1. orthorhombic indium antimony telluride (In<sub>3</sub>SbTe<sub>2</sub>) (Immm, no. 71), under an applied pressure of 1.5 GPa: r2SCAN longest distance from In to its first shell of neighbours 3.108 Å, change in volume -2.780 %
2. monoclinic SrSnS<sub>3</sub> (C2/m, no. 12): vdW-DF-cx energy of formation -1.33 eV/atom
3. tetragonal TaPd<sub>6</sub>Sn (P4/mmm, no. 123): HSE06 lowest optical phonon at the zone centre (negative if imaginary) 89.23 cm⁻¹
4. Pd4Si3Ge (Pm): PBEsol lowest optical phonon at the zone centre (negative if imaginary) 94.93 cm⁻¹
5. orthorhombic Tl<sub>2</sub>SBr<sub>3</sub>Cl<sub>3</sub> (Fmm2, no. 42): HSE06 volume 29.6 Å³/atom
6. orthorhombic In<sub>3</sub>AlSb<sub>3</sub>As (Pmm2, no. 25): r2SCAN volume 31.8 Å³/atom
7. rhombohedral Sb<sub>2</sub>InGaS<sub>6</sub> (R3, no. 146): r2SCAN mean electron mass 4.24 m_e
8. monoclinic Pd<sub>2</sub>B (C2/m, no. 12): r2SCAN+rVV10 volume 11.9 Å³/atom; vs experimental value: Pd2B (Pnnm): volume 12.47 Å³/atom (diffraction)
9. TiSi4TaC6 (P3m1), +2.4% biaxial strain in the (10-10) plane, other dimensions held: r2SCAN (remark: doubtful) phonon-limited resistivity at 300 K 182.0 μΩ cm
10. rhombohedral Cd<sub>2</sub>Zn<sub>2</sub>SeTe<sub>3</sub> (R3m, no. 160): PBEsol0+SOC calculated smallest direct gap 1.327 eV
11. stannite Cu₂HgSnTe₄: PBEsol volume 29.5 Å³/atom
12. trigonal Nb<sub>2</sub>W<sub>3</sub>C<sub>2</sub>N<sub>3</sub> (P3m1, no. 156): PBEsol phonon-limited resistivity at 300 K 29.9 μΩ cm
13. BaHfSiO₅ (C2/c): vdW-DF energy of formation -3.34 eV/atom
14. tetragonal K<sub>2</sub>TeBr<sub>4</sub>I<sub>2</sub> (I4/m, no. 87): TPSSh calculated band gap 2.37 eV
15. MgCd2Be2Te5 (I-4m2): vdW-DF3-opt2 volume 29.3 Å³/atom
16. trigonal Cd<sub>4</sub>HgZnS<sub>6</sub> (P3m1, no. 156): Stillinger-Weber (force field) volume 23.9 Å³/atom
17. tetragonal Cu<sub>2</sub>InGaTe<sub>4</sub> (I-4, no. 82): PBEsol lowest optical phonon at the zone centre (negative if imaginary) 51.15 cm⁻¹
18. Na2YScSe2S2 (P2/m): PBEsol static permittivity 16.2
19. tetragonal Cs<sub>2</sub>BaCl<sub>4</sub> (I4/mmm, no. 139): PET-OMat-S (machine-learned potential) energy of formation -2.33 eV/atom
20. monoclinic Cs<sub>2</sub>Pb<sub>2</sub>Br<sub>3</sub>Cl<sub>3</sub> (Cm, no. 8): PET-OMat-S (machine-learned potential) energy of formation -1.58 eV/atom
21. CaGeAs2O8 (C2/m): r2SCAN density 4.358 g/cm³, lattice constant a 7.885 Å, lattice constant b 5.367 Å, lattice constant c 7.038 Å, β of the conventional cell 92.28 °, mean distance from the Ca site to its 10 nearest neighbours 2.731 Å
22. rhombohedral BaZn<sub>2</sub>Ni (R3m, no. 160): PBEsol density of states within about 0.2 eV of the Fermi level 0.654 states/eV per atom, mean Fermi velocity 4.565 10⁵ m/s, shear modulus (Hill average) 17.52 GPa, Young's modulus (Hill average) 47.46 GPa, elastic constant C11 114.9 GPa, elastic constant C12 54.39 GPa
23. hexagonal Zr<sub>5</sub>C<sub>2</sub>N<sub>3</sub> (P-6m2, no. 187): r2SCAN density of states within about 0.2 eV of the Fermi level 0.437 states/eV per atom
24. orthorhombic Y<sub>2</sub>RuFeZn (Imm2, no. 44): optB88-vdW density of states within about 0.2 eV of the Fermi level 0.795 states/eV per atom, spin polarisation near the Fermi level -18.75 %, largest spin moment on one atom 1.834 μB